First-principles data

optB88-vdW predicts that In2Cu2BiSb in P-4m2 (pressurized to 1 GPa) (remark: doubtful: the k-mesh, or the interpolation on it, may be too coarse) has a density of states within about 0.2 eV of the Fermi level of 0.518 states/eV per atom.

DFT-HSE06 gives Hf2Nb3Te4 in Cm (shear strain of +1.2% between the [001] and [010] directions) a density of states within about 0.2 eV of the Fermi level of 0.315 states/eV per atom.

DFT-r2SCAN gives MgHf3Pt2 in P4/mmm a density of states within about 0.2 eV of the Fermi level of 0.715 states/eV per atom, a shear modulus (Hill average) of 44.10 GPa, a Young's modulus (Hill average) of 119.8 GPa, an elastic constant C11 of 198.2 GPa, an elastic constant C12 of 139.6 GPa and an elastic constant C13 of 107.1 GPa.

SCAN predicts that LaIrPdSb2 in P4/nmm ([001] axis strained uniaxially by -4.5%) has a density of states within about 0.2 eV of the Fermi level of 0.420 states/eV per atom.

vdW-DF-cx gives YCoIn in C2/m a density of states within about 0.2 eV of the Fermi level of 0.923 states/eV per atom.

vdW-DF-cx predicts that TiBrI2 in Ama2 (+3% uniaxial strain along [010]) (remark: doubtful: the k-mesh, or the interpolation on it, may be too coarse) has a density of states within about 0.2 eV of the Fermi level of 1.200 states/eV per atom, a spin polarisation near the Fermi level of 83.75 % and a largest spin moment on one atom of 0.452 μB.

DFT-r2SCAN predicts that SrMoCO2 in P4/mmm (remark: doubtful) has a density of states within about 0.2 eV of the Fermi level of 0.405 states/eV per atom.

DFT (LDA) predicts that TaRhAuZn in I-4m2 has a density of states within about 0.2 eV of the Fermi level of 0.889 states/eV per atom and a mean Fermi velocity of 2.460 10⁵ m/s.

Measurements on Fe2B (I4/mcm) find an ordered moment of 1.9 μB (tetragonal CuAl2-type, for Fe). TM gives iron hemiboride (Fe2B) in I4/mcm a density of states within about 0.2 eV of the Fermi level of 0.661 states/eV per atom, a spin polarisation near the Fermi level of -15.70 % and a largest spin moment on one atom of 1.927 μB.

HISS gives TaSnSe2 in P63/mmc a density of states within about 0.2 eV of the Fermi level of 0.290 states/eV per atom, a shear modulus (Hill average) of 31.14 GPa, a Young's modulus (Hill average) of 81.50 GPa, an elastic constant C11 of 150.4 GPa, an elastic constant C12 of 45.20 GPa and an elastic constant C13 of 18.17 GPa.

DFT (LDA) predicts that Lu3Ru2Zn4 in C2/m has a density of states within about 0.2 eV of the Fermi level of 0.491 states/eV per atom.

DFT-r2SCAN gives RuNiCu in Imm2 a density of states within about 0.2 eV of the Fermi level of 1.391 states/eV per atom and a mean Fermi velocity of 2.130 10⁵ m/s.

TASK predicts that Sc2FeCo3 in R-3m ((0001)-plane biaxial strain: +1.6%, cell clamped out of plane) has a density of states within about 0.2 eV of the Fermi level of 0.660 states/eV per atom, a spin polarisation near the Fermi level of -58.67 % and a largest spin moment on one atom of 2.677 μB.

OFR2 gives W2Co3PtNi2 in Pmm2 (lattice fixed to that of Fe2Co3PtNi2) a density of states within about 0.2 eV of the Fermi level of 0.783 states/eV per atom.

rev-vdW-DF2 gives TiPtS2Te2 in P2/m a density of states within about 0.2 eV of the Fermi level of 0.379 states/eV per atom.

rev-vdW-DF2 predicts that Nb2ReS6 in Cm has a density of states within about 0.2 eV of the Fermi level of 0.418 states/eV per atom.